Simulation summary

According to MACE-MPA-0 (machine-learned potential), InGaAl2Se6 (R3) has an elastic constant C44 of 16.54 GPa, a Poisson's ratio (Hill average) of 0.346, a longitudinal speed of sound in a polycrystal of 4.184 km/s, a transverse speed of sound in a polycrystal of 2.030 km/s and an elastic Debye temperature of 240.7 K.
According to PBE+D3(BJ), the niobium titanium rhenium sulfide NbTi₂ReS₈ (P3m1) (in the NbW₂ReS₈ lattice) has a calculated band gap of 0.00 eV.
According to EAM (force field), Fe2CoPd (P-6m2) has a lowest optical phonon at the zone centre (negative if imaginary) of 66.96 cm⁻¹.
At the PET-OMat-S (machine-learned potential) level, MnOsPtGa intermetallic (R3m) shows an elastic constant C44 of 61.37 GPa, a Poisson's ratio (Hill average) of 0.342, a longitudinal speed of sound in a polycrystal of 4.498 km/s, a transverse speed of sound in a polycrystal of 2.203 km/s and an elastic Debye temperature of 303.1 K.
According to PET-OMat-S (machine-learned potential), GeSi₂O₆ (C2) (uniaxial strain ε = +1.2% along [100]) has a volume of 13.8 Å³/atom.
According to PBE, cubic perovskite CaSnO₃ (Pm3̄m) (pressure: 1.5 GPa) has a mean electron mass of 0.21 m_e.
According to LDA, CrB-type SrSi (Cmcm) (-1.2% biaxial strain in the (100) plane) has a density of states within about 0.2 eV of the Fermi level of 0.387 states/eV per atom.
At the LDA level, HfNbGe₂O₈ (P4̄m2) (remark: doubtful: it includes the strain energy of another functional's geometry) shows an energy of formation of -2.56 eV/atom.
At the PBE level, the tantalum niobium nitride Ta₃NbN₄ (Cm) shows a density of states within about 0.4 eV of the Fermi level of 0.171 states/eV per atom.
At the PET-OMat-S (machine-learned potential) level, LiYTa (P63/mmc) shows a shear modulus (Hill average) of 19.81 GPa, a Young's modulus (Hill average) of 53.70 GPa, an elastic constant C11 of 79.77 GPa, an elastic constant C12 of 44.52 GPa, an elastic constant C13 of 45.67 GPa and an elastic constant C33 of 143.9 GPa.
According to PBEsol0, BC8 Si has a calculated smallest direct gap of 0.179 eV. Experimentally, Si (Ia-3) has a band gap of 0.03 eV (far-infrared transmission).
According to MACE-MPA-0 (machine-learned potential), Cs₂Ni₃P₂Cl₂ (Fmm2) (pressure: 2 GPa) has a volume of 24.2 Å³/atom.
At the PBEsol level, TiHfCN (P4/mmm) shows a volume of 10.9 Å³/atom.
According to r2SCAN, the strontium nickel chromium oxide Sr₅NiCr₄O₁₄ (C2/m) has a largest spin moment on one atom of 2.720 μB.
At the LDA+SOC level, BaGe (Cmcm) (on the lattice of BaPb) shows a density of states within about 0.2 eV of the Fermi level of 0.354 states/eV per atom and a mean Fermi velocity of 4.146 10⁵ m/s.
According to PBE, InAlBN3 (P3m1) has a mean electron mass of 0.26 m_e.
According to PBEsol, the copper cadmium arsenide CuCd₄As₃ (P6̄m2) (pressure: 2 GPa) has a density of states within about 0.2 eV of the Fermi level of 0.333 states/eV per atom.
At the GW (G0W0 from LDA) level, HfPtS4 (P2/m) (+2.4% biaxial strain in the (100) plane, other dimensions held) (remark: doubtful: the step to a band edge, which was taken from another method's bands, may not hold here) shows a calculated band gap of 1.32 eV.
At the PBEsol level, the bismuth scandium aluminum oxide Bi₂ScAlO₆ (P4/mmm) shows a mean electron mass of 0.16 m_e.
At the PBEsol level, CSiO4 (I41md) (+2.4% uniaxial strain along [110], other dimensions held) shows a calculated smallest direct gap of 4.555 eV.
At the PBEsol level, the yttrium indium nitride YInN₂ (R3̄m) shows a mean electron mass of 0.18 m_e.
At the PBEsol level, lautite (CuAsS) (+1.5% equibiaxial strain in (001)) shows a lattice constant a of 11.43 Å, a lattice constant b of 3.815 Å, a lattice constant c of 5.269 Å, a density of 4.929 g/cm³, a mean distance to the nearest neighbour of 2.273 Å and a shortest distance from S to its first shell of neighbours of 2.266 Å. In experiments on CuAsS (Pnma), a = 11.356, b = 3.754, c = 5.453 Å (diffraction, on the paper's own axes). In experiments on unstrained CuAsS (lautite, Pna21), the density is 4.9 g/cm³ (measured).
At the MACE-MPA-0 (machine-learned potential) level, the hafnium zirconium tin oxide HfZrSnO₆ (P3m1) shows an energy of formation of -2.90 eV/atom.
At the r2SCAN level, the platinum nickel silicide PtNiSi (F4̄3m) (remark: doubtful: it includes the strain energy of another functional's geometry) shows an energy of formation of -0.63 eV/atom.